{"formula": "B2 Co3 Y1", "sg": "P6/mmm", "observed": "volume = 11.11 Å³/atom (diffraction)", "xc": "r²SCAN+D4", "V/N [Å^3/atom]": 10.7}
{"formula": "potassium tetraborate (K2B4O7)", "sg": "P-1", "observed": "volume = 11.92 Å³/atom (diffraction)", "xc": "r²SCAN+D3", "V/N [Å^3/atom]": 11.7}
{"formula": "In1 Na1 O6 Te2", "sg": "Pbca", "observed": "volume = 14.96 Å³/atom (298 K, diffraction)", "xc": "r²SCAN+D4", "V/N [Å^3/atom]": 14.9}
{"formula": "Au1 Hf2", "sg": "I4/mmm", "observed": "volume = 20.19 Å³/atom (diffraction)", "xc": "SCAN", "V/N [Å^3/atom]": 19.7}
{"formula": "Ruddlesden–Popper Sr3Ti2O7", "sg": "I4/mmm", "observed": "volume = 12.92 Å³/atom (diffraction)", "xc": "HSE06+D3", "V/N [Å^3/atom]": 12.4}
{"formula": "half-Heusler TiNiSb", "observed": "volume = 16.92 Å³/atom (diffraction)", "xc": "AM05", "V/N [Å^3/atom]": 16.8}
{"formula": "uranium diarsenide (UAs2)", "sg": "P4/nmm", "observed": "volume = 21.15 Å³/atom (diffraction)", "xc": "PET-OMat (a learned potential that was trained on PBE), at its own relaxed structure and not DFT's", "V/N [Å^3/atom]": 21.2}
{"formula": "zinc indium telluride (ZnIn2Te4)", "sg": "I-4", "xc": "vdW-DF2", "V/N [Å^3/atom]": 38.3}